Calculations on ZrH7B (P63mc) with r2SCAN+D4 yield a calculated E_g^dir of 0.76 eV. With HSE06, we obtain for RbAlSb2 (Cc) a calculated E_g^dir of 1.64 eV. Calculations on CsK(ClO4)2 (P4) with HSE06 yield a calculated E_g^dir of 7.48 eV, a calculated density of 2.79 g/cm^3 and an energy above the lowest-energy combination of other phases of 97 meV/atom. With HSE06, we obtain for LaAuO (P4/nmm) a calculated E_g^dir of 0.86 eV. Calculations on alpha-BiB3O6 (C2) with r2SCAN yield a calculated E_g^dir of 4.96 eV. Experiment gives LaWN3 (R3c) a smallest direct gap of 2.2 eV (powder). With r2SCANh, we obtain for LaWN3 (R3c) a calculated E_g^dir of 2.31 eV, a calculated density of 9.38 g/cm^3 and an energy above the lowest-energy combination of other phases of -86 meV/atom. Calculations on ReNbF8 (Cmmm) with r2SCAN yield a calculated E_g^dir of 1.27 eV. With r2SCAN, we obtain for TaGaO3 (R-3) a calculated E_g^dir of 2.37 eV. With vdW-DF2, we obtain for H3P2OI3 (P1) a calculated E_g^dir of 1.84 eV. Experiment gives RbI (Fm-3m) a band gap of 6.1 eV (rocksalt). Calculations on rock-salt rubidium iodide with HSE06 yield a calculated E_g^dir of 4.93 eV. With HSE06, we obtain for PaCs2F7 (Cmme) a calculated E_g^dir of 6.56 eV. Calculations on Zn2Mg2NaSb3 (R-3m) with HSE06 yield a calculated E_g^dir of 1.37 eV. With r2SCAN+U, we obtain for TiCrNaO4 (P1) a calculated E_g^dir of 2.68 eV. Calculations on RhMnF6 (P-1) with r2SCAN+U yield a calculated E_g^dir of 0.75 eV. Calculations on Li3CaF5 (Cmcm) with HSE06 yield a calculated E_g^dir of 10.42 eV. Calculations on mercuric fluoride (HgF2) (P63/mmc) with PBE yield a calculated E_g^dir of 0.66 eV. In experiments on SnCs2I2Cl2 (I4/mmm), the optical gap is 2.62 eV (powder, diffuse reflectance) and the band gap is 2.62 eV. With HSEsol, we obtain for SnCs2I2Cl2 (Pbam) a calculated E_g^dir of 3.41 eV, a calculated band gap in the presence of spin-orbit coupling of 3.00 eV, a calculated density of 3.99 g/cm^3 and an energy above the lowest-energy combination of other phases of 13 meV/atom. With PBE, we obtain for YScO3 (R-3) a calculated E_g^dir of 4.54 eV. In the lab, HgTe (F-43m) shows a band gap of 0 eV (a semimetal, at an unstated temperature). With HSE06, we obtain for mercury telluride (HgTe) (Pnma) a calculated E_g^dir of 1.40 eV. With HSE06, we obtain for palladium(II) chloride (PdCl2) (C2/m) a calculated E_g^dir of 2.67 eV. With HSE06, we obtain for Na2B3O (I4/mmm) a calculated E_g^dir of 2.41 eV. With r2SCAN, we obtain for Rb2Mn5S6 (Cm) a calculated E_g^dir of 1.61 eV. With r2SCANh, we obtain for BiCsO2 (C2/c) a calculated E_g^dir of 3.39 eV, a calculated band gap in the presence of spin-orbit coupling of 3.31 eV, a calculated density of 6.37 g/cm^3 and an energy above the lowest-energy combination of other phases of -17 meV/atom. With HSE06, we obtain for WBiLuO6 (Cc) a calculated E_g^dir of 4.03 eV, a calculated density of 9.24 g/cm^3 and an energy above the lowest-energy combination of other phases of 21 meV/atom.